Crystal	Symmetry	Case	Method	Remark	Result	expt.
SiGe2C	P3m1	-	r2SCAN+rVV10	-	ΔH_f 0.64 eV/atom	-
CsPbI2Br	Pmmm	started as P21/m	revPBE+D3(BJ)	-	ΔH_f -1.61 eV/atom	-
Mo3WS3Se5	P3m1	under biaxial strain of -3.6% in the (0001) plane, other dimensions fixed	PBE+D3(BJ)	doubtful: the gap is so narrow that the bands may be inverted	electron effective mass m* 0.51 m₀	-
BiBr (bismuth(I) bromide)	C2/m	-	PET-OMAD-S+D3(BJ) (machine-learned potential)	without LO-TO splitting	maximum zone-center phonon frequency (no LO-TO splitting) 154 1/cm	-
ZrHfSe4	P21/m	-	r2SCAN meta-GGA	-	calculated band gap 0.94 eV	-
PdPtSe3S	P21	+1.5% [010] uniaxial strain	rev-vdW-DF2	-	calculated direct band gap 0.544 eV	-
WV2C3	P-62c	-	DFT (PBEsol)	-	V/N 9.5 Å³ per atom	-
AlGa3In3As7	R3m	-	PET-MAD-S 1.6+D3(BJ) (machine-learned potential)	-	c44 29.29 GPa; Poisson's ratio (Voigt–Reuss–Hill average) 0.276; H_V (empirical estimate) 4.910 GPa; polycrystalline P-wave velocity 4.463 km s⁻¹; transverse wave speed c_T in a polycrystalline solid 2.483 km s⁻¹; Debye temperature from elastic constants 282.1 K	-
gamma-TaNO	-	+1.6% biaxial strain parallel to (001)	rSCAN	-	calculated band gap 2.59 eV	unstrained TaNO (C2/m): optical gap = 2.15 eV (roughly, at an unstated temperature)
Mg3SSeTe	P3m1	-	DFT (PBEsol)	-	incompressibility 45 GPa	-
L12 Ga3Sc	Pm-3m	-	r2SCAN meta-GGA	-	c44 38.29 GPa; Poisson's ratio (Voigt–Reuss–Hill average) 0.281; polycrystalline P-wave velocity 4.706 km s⁻¹; transverse wave speed c_T in a polycrystalline solid 2.598 km s⁻¹; Debye temperature from elastic constants 335.5 K	-
TaV2W3	Cmmm	+0.75% uniaxial strain along [100]	PET-OMat-S (machine-learned potential)	-	strain energy 0.618 meV per atom; tension-positive uniaxial stress 1.701 GPa	-
ZnPdTi2	P4/mmm	-	r2SCAN meta-GGA	-	average DOS within approximately ±0.4 eV of the Fermi level 1.004 states/eV per atom	-
FeV	Pm-3m	-	r2SCAN meta-GGA	doubtful	net magnetic moment μ 0.41 μB/atom	saturation moment per atom = 0.49 μB (CuZn type, 0 K, ordered state)
CoPtPd	P3m1	-	WC	-	net magnetic moment μ 0.85 μB/atom	-
Ga5AlSbAs5	Pm	-	GFN1-xTB (tight binding)	-	Debye temperature from elastic constants 266.4 K	-